Simulation summary

1. orthorhombic iridium monosilicide: RPA@PBEsol//rev-vdW-DF2 (remark: not checked against measurements) formation energy -0.67 eV atom⁻¹ [lab value: formation enthalpy -133.89 kJ/mol, or -0.69383 eV/atom]
2. CaF2-type cobalt disilicide: RPBE//rev-vdW-DF2 formation energy -0.42 eV atom⁻¹ [lab value: formation enthalpy -24.6 kcal/mol (298 K)]
3. tantalum(V) fluoride [No. 12]: rev-vdW-DF2 (remark: not checked against measurements; has imaginary modes) formation energy -3.30 eV atom⁻¹ [lab value: formation enthalpy -1904 kJ/mol (monoclinic)]
4. zirconium(IV) carbide [No. 225]: optB86b-vdW on r²SCAN geometries formation energy (against diamond) -0.99 eV atom⁻¹
5. VCl2 [C2/m]: r²SCAN+rVV10//rev-vdW-DF2 (remark: not checked against measurements; open d shells are described poorly without a U) formation energy -1.78 eV atom⁻¹ [lab value: VCl2 (P-3m1): formation enthalpy -452 kJ/mol (298 K)]
6. tantalum bromide Ta3Br7 [No. 64]: optB88-vdW//rev-vdW-DF2 (remark: not checked against measurements) formation energy (from solid Ta and Br₂ gas) -1.17 eV atom⁻¹
7. niobium(III) nitride [No. 187]: PBEsol on rescaled r²SCAN geometries formation energy -1.35 eV atom⁻¹ [lab value: NbN (phase not stated): formation enthalpy -235.1 kJ/mol (298 K)]
8. MoB [I41/amd]: optB88-vdW//rev-vdW-DF2 (remark: not checked against measurements) formation energy -0.45 eV atom⁻¹ [lab value: formation enthalpy -0.538 eV per atom (at 298 K)]
9. hafnium fluoride [No. 15]: r²SCAN+rVV10//rev-vdW-DF2 (remark: not checked against measurements; has imaginary modes) formation energy -4.12 eV atom⁻¹ [lab value: formation enthalpy -461.4 kcal/mol, or -4.002 eV/atom (monoclinic, 298 K)]
10. niobium phosphide Nb2P [No. 51]: rev-vdW-DF2 (remark: not checked against measurements) formation energy (from solid Nb and black phosphorus) -0.85 eV atom⁻¹
11. rhodium(V) fluoride [No. 14]: rev-vdW-DF2 (remark: not checked against measurements; open d shells are described poorly without a U) formation energy -1.41 eV atom⁻¹
12. CrB-type scandium monosilicide [No. 63]: rev-vdW-DF2 formation energy -0.85 eV atom⁻¹